Calculated properties

Al, thin (311)-oriented layer, about 11 Å thick, with In for the outermost Al by MS2 (remark: doubtful) → work function 4.03 eV
β-Co (001), 10.4 Å film by DFT (PBEsol) → work function 4.78 eV [expt.: Co (fcc, Fm-3m): work function 5 eV]
beta-Ti4Bi2O11, Bi-site Sn, 1 in 4 by HSEsol → computed gap between filled and empty levels 1.445 eV, net spin moment of the cell 1 μB, largest spin moment on one atom 0.128 μB
AlGa3N2P2 [P3m1] by DFT (PBEsol) → lattice constant a 3.489 Å, lattice constant c 11.52 Å
PtSnS4 [P2/m], neutral S vacancy (next to 2 Pt and 1 Sn), under -2.25% of biaxial strain in the (001) plane ({10-10} on the underlying hexagonal axes), 24-atom cell by GLLB-SC → computed widest gap near the Fermi level 0.406 eV, computed gap between filled and empty levels 0.406 eV
MgCd5S5Se (10-10) [P31m], 18.6 Å film by DFT (r2SCAN) → mean distance to the nearest neighbour 2.496 Å, distance between the film's outermost nuclei 17.05 Å, shortest distance between two atoms 2.422 Å
rock-salt ZrN [Fm-3m], (001) surface, 13.8 Å film by DFT (PBE) → surface energy 1.35 J/m2
SnGe2SeTe2 [P3m1] by hybrid DFT (HSE06) → computed widest gap near the Fermi level 0.558 eV, computed gap between filled and empty levels 0.558 eV
ordered WS1.75Se0.25 [Cm] by DFT (LDA) → computed widest gap near the Fermi level 0.807 eV, computed gap between filled and empty levels 0.807 eV
Al2In3AsP4 [P1] by DFT (PBE) → computed widest gap near the Fermi level 1.068 eV, computed gap between filled and empty levels 1.068 eV
NbTaLiNaS6 [R3] by DFT (PBE) (remark: doubtful: the cell and its end members may not have kept one structure) → energy of mixing from Li2TaNbS6 and Na2TaNbS6 in the R3 structure 10.51 meV/atom
ordered W0.5Mo0.5Si2, thin (010)-oriented layer, about 8 Å thick ({001} on the underlying tetragonal axes), with Ge for the outermost Si by revPBE+SOC (remark: doubtful) → density of states within about 0.2 eV of the Fermi level 0.580 states/eV per atom
Pt6Ag5Au [I4/mmm] by EAM (force field) → volume 15.8 Å³/atom
fluorite-type PtAl2 [Fm-3m] by PET-OMat-S (machine-learned potential) → volume 17.6 Å³/atom [expt.: volume 17.20 Å³/atom (diffraction)]
MoTiGe2Si2 (110) [F222], 6.3 Å film by DFT (r2SCAN) (remark: doubtful: it includes the strain energy of another functional's geometry) → surface energy 1.97 J/m2
HfTaSe4 [P2/m], sheet, 2 layers by PBE+D3(BJ) → work function 4.83 eV
AuMg3 [P63/mmc], Mg-site Cu (11-fold site), under -0.8% of biaxial strain in the (0001) plane, 1 in 24 by PW91 (remark: doubtful: it includes the strain energy of another functional's geometry) → substitution energy 0.19 eV
MnBi [P63/mmc], (10-10) surface, 11.0 Å film by DFT (PBEsol) → surface energy 0.84 J/m2
Sn2GeSi9 [P31m], neutral Si vacancy (next to 1 Ge, 1 Si and 2 Sn), 36-atom cell, from the pure elements by revPBE (remark: doubtful: it includes the strain energy of another functional's geometry) → formation energy 0.98 eV
wurtzite HgS [P63mc], Cu substituting for Hg, 1 in 18 by DFT (r2SCAN) (remark: doubtful) → net spin moment of the cell 0.296 μB, largest spin moment on one atom 0.097 μB
WC-type NbN (11-20), 8.9 Å film by WC (remark: doubtful: it includes the strain energy of another functional's geometry) → surface energy 3.16 J/m2
rock-salt AlAs [Fm-3m] by DFT (PBEsol) → density of states within about 0.2 eV of the Fermi level 0.396 states/eV per atom, mean Fermi velocity 7.587 10⁵ m/s
ordered In0.2Ga0.8P [Imm2], neutral Ga vacancy (site 1 of 2), 30-atom cell by DFT (LDA) (remark: doubtful: the moment doesn't fit the electron count, so bands are partly filled on this k-mesh) → net spin moment of the cell 0.742 μB, largest spin moment on one atom 0.215 μB
Pb3SSe2 [P-3m1], (11-20) surface, 4.3 Å film by DFT (PBEsol) → electron affinity 3.11 eV